{"formula": "Yb2Si2O7", "case": "(110) film, about 11 Å thick", "xc": "r2SCAN", "remark": "4f levels left out", "conduction band minimum below the vacuum level [eV]": 2.2}
{"formula": "PbSnSe2", "sg": "#129", "case": "(001)-oriented surface, t_film = 12.1 Å", "xc": "HSE03", "conduction band minimum below the vacuum level [eV]": 3.2}
{"formula": "AlBAs2", "sg": "#160", "case": "(11-20)-oriented surface, t_film = 9.2 Å", "xc": "r2SCAN", "conduction band minimum below the vacuum level [eV]": 4.5}
{"formula": "TaIrO4", "sg": "#12", "case": "(100)-oriented surface, t_film = 17.8 Å", "xc": "r2SCAN", "conduction band minimum below the vacuum level [eV]": 5.5}
{"formula": "delta-gallium selenide", "case": "freestanding sheet, N = 2 layers", "xc": "r2SCAN+rVV10", "conduction band minimum below the vacuum level [eV]": 3.7, "experimental value": "GaSe (phase not stated): electron affinity 3.35 eV"}
{"formula": "matlockite-type bismuth oxybromide", "case": "freestanding sheet, N = 3 layers", "xc": "rev-vdW-DF2", "conduction band minimum below the vacuum level [eV]": 5.1}
{"formula": "In2GaTeSe2", "sg": "#8", "case": "freestanding sheet, N = 2 layers", "xc": "rVV10", "remark": "doubtful", "conduction band minimum below the vacuum level [eV]": 4.6}
{"formula": "CaTl2Br4", "sg": "#12", "case": "(100)-oriented surface, t_film = 6.1 Å", "xc": "r2SCAN+SOC", "conduction band minimum below the vacuum level [eV]": 2.9}
{"formula": "ordered HfPtS1.5Se2.5", "case": "neutral Se vacancy (site 3 of 3) in a sheet, supercell of 36 atoms", "xc": "WC", "remark": "doubtful", "conduction band minimum below the vacuum level [eV]": 5.4}
{"formula": "CuSe2Cl", "sg": "#14", "case": "freestanding sheet, N = 3 layers", "xc": "r2SCAN-L", "conduction band minimum below the vacuum level [eV]": 4.9}
{"formula": "KAuCdS2", "sg": "P2/c", "case": "(010) surface, 21.4 Å film", "xc": "r2SCAN", "conduction band minimum below the vacuum level [eV]": 2.7}
{"formula": "uranyl fluoride", "sg": "#166", "case": "freestanding sheet, N = 4 layers", "xc": "LDA+SOC", "conduction band minimum below the vacuum level [eV]": 7.1}
{"formula": "hexagonal LaH3O3", "sg": "P63/m", "case": "(0001) surface, 7.6 Å film", "xc": "HISS", "conduction band minimum below the vacuum level [eV]": 0.9}
{"formula": "hafnium oxide", "sg": "#60", "case": "(010)-oriented surface, t_film = 11.4 Å", "xc": "r2SCAN", "conduction band minimum below the vacuum level [eV]": 2.5, "experimental value": "HfO2 (phase not stated): electron affinity 2.7 eV"}
{"formula": "In3Al2P2As3", "sg": "Imm2", "case": "(100) surface, 8.2 Å film", "xc": "r2SCAN", "conduction band minimum below the vacuum level [eV]": 3.9}
{"formula": "HgGeS", "sg": "#156", "case": "(11-20)-oriented surface, t_film = 7.1 Å", "xc": "r2SCAN", "conduction band minimum below the vacuum level [eV]": 4.2}
{"formula": "Cs2RhF4Cl2", "sg": "#139", "case": "(100)-oriented surface, t_film = 3.5 Å", "xc": "PBEsol+SOC", "conduction band minimum below the vacuum level [eV]": 5.6}
{"formula": "Ba2HgPSb", "sg": "#11", "case": "(010)-oriented surface, t_film = 11.7 Å", "xc": "LDA", "conduction band minimum below the vacuum level [eV]": 3.4}
{"formula": "BiTeS", "sg": "#12", "case": "(010)-oriented surface, t_film = 4.3 Å", "xc": "PBEsol+D3", "conduction band minimum below the vacuum level [eV]": 4.2}
{"formula": "SbS2", "case": "Te incorporated on the S sublattice (next to 1 Sb) in a sheet, substitution level 1/20", "xc": "r2SCAN+D4", "remark": "doubtful", "conduction band minimum below the vacuum level [eV]": 3.4}
{"formula": "ZnGa4As4S", "sg": "#160", "case": "(11-20)-oriented surface, t_film = 6.0 Å", "xc": "PBEsol", "conduction band minimum below the vacuum level [eV]": 4.8}
{"formula": "K2LiGaAs2", "sg": "#64", "case": "(110)-oriented surface, t_film = 14.4 Å", "xc": "PBEsol+D3(BJ)", "conduction band minimum below the vacuum level [eV]": 2.5}
{"formula": "BaTiS4", "sg": "#15", "case": "(001)-oriented surface, t_film = 11.1 Å", "xc": "HSE06", "conduction band minimum below the vacuum level [eV]": 3.5}
{"formula": "ordered In0.5Al0.5P0.5Sb0.5", "sg": "#160", "case": "(11-20)-oriented surface, t_film = 10.5 Å", "xc": "HSE06", "conduction band minimum below the vacuum level [eV]": 4.0}
{"formula": "strontium hydride iodide", "case": "S incorporated on the I sublattice in a sheet, substitution level 1/8", "xc": "r2SCAN+rVV10", "remark": "doubtful", "conduction band minimum below the vacuum level [eV]": 5.9}
{"formula": "germanium monosulfide", "sg": "#160", "case": "(11-20)-oriented surface, t_film = 7.5 Å", "xc": "PBEsol+SOC", "conduction band minimum below the vacuum level [eV]": 4.0, "experimental value": "GeS (Pnma): electron affinity 4.11 eV (photoemission ionisation energy minus band gap)"}
{"formula": "Sr2PbSnO6", "sg": "P21/c", "case": "(010) surface, 5.9 Å film", "xc": "r2SCAN", "conduction band minimum below the vacuum level [eV]": 3.8}
{"formula": "ordered Sc0.2In0.8N", "case": "slab cut parallel to the (100) plane, approximately 7 Å thick, {310} in cubic notation, with yttrium replacing the outermost indium", "xc": "LDA", "conduction band minimum below the vacuum level [eV]": 3.0}
{"formula": "titanium orthosilicate", "sg": "#113", "case": "(100)-oriented surface, t_film = 4.4 Å", "xc": "HSE12", "conduction band minimum below the vacuum level [eV]": 4.0}
{"formula": "In2ZrI6", "sg": "#148", "case": "freestanding sheet, N = 3 layers", "xc": "r2SCAN", "conduction band minimum below the vacuum level [eV]": 4.2}
{"formula": "LiCaSb", "sg": "#62", "case": "(001)-oriented surface, t_film = 16.4 Å", "xc": "LDA", "conduction band minimum below the vacuum level [eV]": 2.1}
{"formula": "BeHg4Te5", "sg": "#8", "case": "(010)-oriented surface, t_film = 6.7 Å", "xc": "PBEsol", "conduction band minimum below the vacuum level [eV]": 4.0}